Simulation summary

rVV10 run on alpha-tetrathiafulvalene (C6H4S4) in P21/c, at 0.5 GPa finished: volume = 13.2 Å³/atom; vs measured: C6H4S4 (P21/c) at ambient pressure: volume = 13.85 Å³/atom (98 K, diffraction)
PET-OMAD-S (machine-learned potential) run on Al6GaP4As3 in R3m finished: volume = 21.4 Å³/atom
PBEsol run on Sc2Cu2Ga in P4/mbm finished: volume = 16.4 Å³/atom
MACE-MPA-0 (machine-learned potential) run on cadmium lanthanum manganese oxide CdLa2MnO6 in R3, R3 order with 71% unlike pairs finished: volume = 14.1 Å³/atom
r2SCAN run on copper strontium tin selenide Cu2SrSnSe4 in I-42m, at 2 GPa finished: volume = 23.9 Å³/atom
PBEsol run on Ta3Nb2Fe in Cmmm, spins alternating (010) planes finished: volume = 16.3 Å³/atom
LDA run on zirconium titanium vanadium carbide ZrTi2VC4 in C2/m, -3.6% biaxial strain in the (001) plane finished: volume = 9.7 Å³/atom
r2SCAN run on BaSrCrNbO6 in F-43m, no spin finished: volume = 12.4 Å³/atom
r2SCAN+SOC run on V3Ru4Zn intermetallic in R-3m finished: volume = 13.3 Å³/atom
r2SCAN run on cesium rubidium gold antimonide CsRb2Au3Sb2 in R-3m finished: volume = 34.6 Å³/atom
PBEsol run on Nb3MnSi2Sn2 in P-6m2 finished: volume = 17.8 Å³/atom
PBEsol run on Sc3Ta2N5O2 in I4/mmm finished: volume = 12.4 Å³/atom